Calculations on ordered MoSi0.5Ge0.5 [P2/m, monoclinic] with HSE06 yield a lowest optical phonon frequency at Γ (imaginary shown as negative) of -132.6 cm^-1.
Calculations on KRbSe [F-43m, cubic] with LDA yield a lowest optical phonon frequency at Γ (imaginary shown as negative) of 103.0 cm^-1.
With r²SCAN, we obtain for Zn4Ag4Ge [I4/mmm] a lowest optical phonon frequency at Γ (imaginary shown as negative) of 51.89 cm^-1.
Calculations on Fr2MoAuI6 [Fm-3m] with mBJ yield a highest spin moment of any atom of 2.571 μ_B.
With PET-OMat-S (machine-learned potential), we obtain for LiAu3Y4 [P4/mmm, tetragonal] an atomic volume of 23.8 Å3/atom.
Calculations on PbSnSSe [P2/m] (+1.6% biaxial strain in the (010) plane) with MACE-MPA-0 (machine-learned potential) yield a lowest optical phonon frequency at Γ (imaginary shown as negative) of -90.31 cm^-1.
Calculations on Zr2TiN [Immm, orthorhombic] with HSE06 yield a lowest optical phonon frequency at Γ (imaginary shown as negative) of 175.6 cm^-1.
Calculations on Sc5In3N8 [R-3m] with r²SCAN yield a CBM effective mass of 0.64 mₑ.
Calculations on AlB2N3 [P-4m2, tetragonal] ((001) in-plane biaxial strain of +1.5%) with r²SCAN yield a calculated direct gap Eg,dir of 3.722 eV.
With r²SCAN, we obtain for CdPbNa2Cl6 [R3, rhombohedral] an atomic volume of 26.6 Å3/atom.
Calculations on ZnS [P63mc] (+1% uniaxial strain along [1-100], other dimensions held) with CAM-B3LYP yield a calculated band gap of 5.93 eV. In experiments on unstrained ZnS (sphalerite, F-43m), the band gap is 3.54 eV (298 K).
With LDA, we obtain for YNiB2 [Amm2] a mean density of states in a window of roughly ±0.2 eV centred on EF of 0.651 states/eV per atom and a ⟨vF⟩ of 2.599 10⁵ m/s.
With MS1, we obtain for Cr3W2Si [Amm2, orthorhombic] a mean density of states in a window of roughly ±0.2 eV centred on EF of 0.515 states/eV per atom.
Calculations on AlAuHf [P-6m2, hexagonal] with LDA yield an atomic volume of 17.3 Å3/atom.
With r2SCAN+D3(BJ), we obtain for HgGaF4 [P-1] (remark: doubtful) a CBM effective mass of 0.72 mₑ.
Calculations on SnIr3Ti3Li3Si2 [Imm2, orthorhombic] with HLE17 yield a calculated direct gap Eg,dir of 1.123 eV.
Calculations on CuPS3 [P4_2/mnm, tetragonal] (uniaxial strain ∥ [001]: +2.4%) with HSE06 yield a calculated band gap of 2.24 eV. Measurements on unstrained CuPS3 (P42/mnm) find a band gap of 2.2 eV (298 K, UV-vis diffuse reflectance).
Calculations on ordered Mg0.5Zn0.5La [Fm-3m, cubic] with GGA-PBEsol yield a bulk modulus K of 43 GPa.
Calculations on AlGaNbTi [Pmmm, orthorhombic] with HISS (remark: without LO-TO splitting) yield a maximum zone-center phonon frequency (no LO-TO splitting) of 340 cm^-1.
Calculations on AuAg [Pmma, orthorhombic] with mBEEF yield an atomic volume of 17.2 Å3/atom.
With HSE06, we obtain for Sn2Sc6C [P-3m1, trigonal] a calculated band gap of 0.00 eV.
With r²SCAN, we obtain for Ta5Cr [P4/mmm] (remark: without LO-TO splitting) a maximum zone-center phonon frequency (no LO-TO splitting) of 228 cm^-1.
Calculations on β-GaTe (uniaxial strain ∥ [1-100]: -1.2%) with SOGGA yield a calculated direct gap Eg,dir of 0.722 eV. In experiments on GaTe (P63/mmc), the smallest direct gap is 1.45 eV (film, optical transmission).
Calculations on NbYSr2O6 [C2/m, monoclinic] (at the lattice parameters of Sr2ScNbO6) with rSCAN yield a calculated direct gap Eg,dir of 4.076 eV. As measured, unstrained NbYSr2O6 (P21/c) has a band gap of 3.9 eV (powder, diffuse reflectance).